Simulation summary

## GeLaO6Sb (space group P312)
HSE06 results
theoretical Eg: 5.61 eV

## Ca2CdSe3 (space group Cc)
DD-r2SCANH with spin-orbit coupling results
theoretical Eg: 3.96 eV

## AuK5P2 (space group P63/mmc)
HSE06 results
theoretical Eg: 1.24 eV

## MgP2 (space group P41212)
r²SCAN results
theoretical Eg: 1.65 eV

## GaGeTe (space group R-3m)
HSE06 results
theoretical Eg: 0.89 eV

## Bi17In6AlO36 (space group P1)
r2SCANh results
theoretical Eg: 3.12 eV

## Li2HgSnSe4 (space group Pc)
HSE06 results
theoretical Eg: 2.18 eV
experimental value: Li2HgSnSe4 (Pmn21): band gap = 1.93 eV (single crystal)

## InS (space group P63/mmc)
an optimally tuned hybrid with spin-orbit coupling results
theoretical Eg: 2.03 eV
experimental value: InS (Pnnm): band gap = 1.9 eV (single crystal, 300 K, optical measurements)

## As12Be8P4Sn7Ti (space group P1)
r2SCANh results
theoretical Eg: 1.32 eV

## Br6Cu2Mo (space group R-3)
r2SCAN+rVV10 results
theoretical Eg: 0.00 eV

## Au7Ba4F32La (space group P1)
HSE06 results
theoretical Eg: 4.33 eV

## La2MoO6 (space group I-42m)
HSE06 results
theoretical Eg: 5.01 eV
experimental value: band gap = 3.65 eV (powder, absorption edge from reflection spectrum)

## Cu2Si2Tm (space group I4/mmm)
r²SCAN results
remark: 4f levels left out
theoretical Eg: 0.00 eV

## CdMg2Te3 (space group Cmc21)
DD-RSH-CAM with spin-orbit coupling results
theoretical Eg: 3.03 eV

## InSnTe (space group R-3m)
HSE06 results
theoretical Eg: 0.35 eV

## As2CdO6 (space group P-31m)
HSE06 results
theoretical Eg: 4.25 eV

## NaO6TeV (space group P-31c)
HSE06 results
theoretical Eg: 2.98 eV

## BiSb2Te3 (space group P-3m1)
HSE06 results
theoretical Eg: 0.00 eV

## Pb7InZr8O24 (space group P1)
B3LYP results
theoretical Eg: 1.69 eV

## F2Sr2Te (space group P-3m1)
r²SCAN results
theoretical Eg: 2.08 eV

## NbO6ScSr2 (space group P21/c)
HSE06 results
theoretical Eg: 4.63 eV

## AlAsGaP (space group R3m)
HSE06 results
theoretical Eg: 2.10 eV

## N4Nb2Tb (space group Cmcm)
HSE06 results
remark: 4f levels left out
theoretical Eg: 0.00 eV

## Cl3La3N2 (space group Cmcm)
r2SCAN+rVV10 results
theoretical Eg: 1.58 eV

## AlInTe3 (space group Cc)
an optimally tuned hybrid with spin-orbit coupling results
theoretical Eg: 1.72 eV

## Mo7O48Sc16W (space group Fmmm)
r2SCANh results
theoretical Eg: 2.97 eV

## N4Sr4Ti (space group P-1)
DD-r2SCANH with spin-orbit coupling results
theoretical Eg: 2.38 eV

## AgCr4GaS8 (space group F-43m)
r²SCAN results
theoretical Eg: 1.25 eV

## Co3CuY3 (space group Cmcm)
r²SCAN results
theoretical Eg: 0.00 eV

## Ag3InF6 (space group P21/c)
DD-RSH-CAM with spin-orbit coupling results
theoretical Eg: 5.44 eV

## HgCd4Te5 (space group I-4)
HSE06 results
theoretical Eg: 1.18 eV
experimental value: HgCd4Te5 (alloy, F-43m): band gap = 1.05 eV (300 K, optical transmission)

## pyrite-type MgSe2
G0W0 with spin-orbit coupling results
theoretical Eg: 3.23 eV